DFT results

Q: What does r2SCAN give for Nb5Ti5Ge6 (space group Amm2, #38)?
A: The volume is 17 A^3/atom.

Q: What does r2SCAN give for SnMnCu2 (space group Fm-3m, #225)?
A: The volume is 15 A^3/atom.
Measurements on it find a volume of 14.72 Å³/atom (diffraction).

Task: estimate the r2SCAN+rVV10 result for KCuPdS5 (space group P21/m).
Answer: volume 21 A^3/atom

Task: estimate the HSE06 result for Ag2PbP2O7 (space group P-1).
Answer: volume 15 A^3/atom
Experiment gives Ag2PbP2O7 (P-1) a volume of 14.17 Å³/atom (diffraction).

Task: estimate the HSE06+D3 result for AlHg2AgSe4 (space group I-42m, #121).
Answer: volume 26 A^3/atom

Task: estimate the HSE06 result for Ba2La2O5 (space group Cmce).
Answer: volume 17 A^3/atom

Task: estimate the r2SCAN result for B2 IrSc (space group Pm-3m, #221).
Answer: volume 17 A^3/atom
As measured, IrSc (Pm-3m) has a volume of 16.48 Å³/atom (diffraction).

Task: estimate the r2SCAN result for Bi2CoZr6 (space group P-62m, #189).
Answer: volume 22 A^3/atom

Q: What does r2SCAN give for MnCu2Te2 (space group P-3m1, #164)?
A: The volume is 21 A^3/atom.

Task: estimate the r2SCAN result for Ga3NiZr3 (space group C2/m, #12).
Answer: volume 18 A^3/atom

Task: estimate the r2SCAN+rVV10 result for GaHfNi2 (space group Fm-3m, #225).
Answer: volume 14 A^3/atom
Experiment gives it a volume of 13.81 Å³/atom (diffraction).

Task: estimate the HSE06 result for SrGa2Te4 (space group Cccm).
Answer: volume 34 A^3/atom
Experiment gives SrGa2Te4 (Cccm) a volume of 32.54 Å³/atom (diffraction).

Q: What does r2SCAN give for Ti8ON4 (space group R-3m, #166)?
A: The volume is 11 A^3/atom.

Q: What does r2SCAN+rVV10 give for TaCoTe3 (space group P21/m, #11)?
A: The volume is 26 A^3/atom.

Q: What does r2SCAN give for Al4CdP4Se (space group R3m, #160)?
A: The volume is 22 A^3/atom.

Task: estimate the r2SCAN result for Fe2Dy3Si3 (space group Cmcm, #63).
Answer: volume 19 A^3/atom